Simulation summary

trigonal ZnHfN2 in P3m1
functional: PET-OMat-S (machine-learned potential)
V/N: 12 Å^3/atom

CaLaAsSe in R3m
functional: r2SCAN+SOC
hole effective mass (harmonic mean over directions): 0.646 m₀

tetragonal BaAg2In2 in P4/nmm, (100) face, 9.5 Å thin film
functional: vdW-DF3-opt1
remark: doubtful: it includes the strain energy of another functional's geometry
surface formation energy: 0.8 J m-2

tetragonal AuSn4 in I41/a, (110) face, 8.8 Å thin film
functional: DFT-PBEsol
D(E) averaged from about 0.2 eV below to about 0.2 eV above E_F: 0.451 states/eV per atom

W2Mo2S5Te3 in P3m1, neutral Te vacancy (site 2 of 3), 48-atom cell
functional: rVV10
remark: doubtful
net magnetic moment of the simulation cell (spin only): 0.123 μB
maximum local spin moment: 0.037 μB

CuAg3Zn2Si2S8 in C2
functional: DFT (LDA)
remark: doubtful: it includes the strain energy of another functional's geometry
alloy formation enthalpy from the I-4 parent compounds Cu2ZnSiS4 and Ag2ZnSiS4: 3.750 meV atom⁻¹

Ba2CuTeO6 in I4/mmm
functional: DFT-r2SCAN
maximum local spin moment: 0.697 μB

monoclinic Y5AgSe4 in C2/m
functional: DFT-r2SCAN
a: 13.78 Å
b: 4.039 Å
unit-cell parameter c: 10.18 Å
mass density: 5.887 g/cm³
average distance from each atom to its closest neighbor: 2.882 Å
β (conventional cell): 120.1 deg

rhombohedral LiSc2NbO6 in R3, W on the Nb site (WNb), 1/4 substitution
functional: PBEsol+U
net magnetic moment of the simulation cell (spin only): 1 μB

awaruite (Ni3Fe)
functional: DFT-HSE06
D(E) averaged from about 0.4 eV below to about 0.4 eV above E_F: 0.211 states/eV per atom
spin polarisation near the Fermi level: 9.77 %
maximum local spin moment: 3.569 μB
experiment: ordered moment = 2.75 μB (for Fe, neutron diffraction)

HP2-silicon(IV) sulfide in P21/c, Li on the Si site (LiSi) (site 2 of 3), 1/12 substitution
functional: BLYP+D3
net magnetic moment of the simulation cell (spin only): 1 μB
maximum local spin moment: 0.411 μB

tetragonal Sr4PbS5 in I4/mmm
functional: DFT-HSE06
theoretical minimum direct band gap: 1.977 eV